At the LDA level, CsCl-type NpTe shows a DOS near EF (about ±0.2 eV) of 3.393 states/eV per atom, a ⟨vF⟩ of 1.148 10⁵ m/s, a spin polarization around the Fermi energy of 85.39 % and a maximum atom-resolved spin moment of 3.941 Bohr magnetons.
According to PBEsol, monoclinic ordered ZnS0.5Se0.5 (Pm) has a theoretical VBM–CBM gap of 1.5 eV.
According to r2SCAN, monoclinic Cr6Al2GaB6 (chromium aluminum gallium boride) (C2/m) (+3% biaxial (100) strain at constant perpendicular cell length) has an average nearest-neighbor distance of 2.037 angstrom, a shortest bond length from Al to its first coordination sphere of 2.325 angstrom and a longest Al bond length in the first coordination shell of 2.325 angstrom.
According to PET-OMat-S (machine-learned potential), tetragonal La-Ir-Ga compound LaIrGa5 (P4/mmm) has an elastic modulus C44 of 57.39 GPa, a Hill-averaged Poisson ratio of 0.232, a polycrystalline P-wave velocity of 4.295 km/s, a polycrystalline shear wave velocity of 2.536 km/s and a θD from the mean sound velocity of 308.4 K.
According to PBEsol, trigonal Co-Pd-Fe compound Co3Pd2Fe3 (P3m1) has a theoretical VBM–CBM gap of 0.0 eV.
At the optB88-vdW level, NiCuAl2 (P4/mmm) (-1% biaxial strain in the (001) plane) shows a volume of 13 Å³/atom.
As measured, P (Cmce) has a volume of 19.03 Å³/atom (293 K, diffraction). At the r2SCAN+D3(BJ) level, body-centered cubic P shows a volume of 14 Å³/atom.
At the LDA level, tetragonal LiAlSe2 (lithium aluminum selenide) (I-42d) (uniaxial strain ∥ [100]: -2.4%) shows a hole eff. mass (directional harmonic avg.) of 0.547 m0, a strain energy of 1.321 meV atom⁻¹ and a tension-positive uniaxial stress of -0.756 GPa.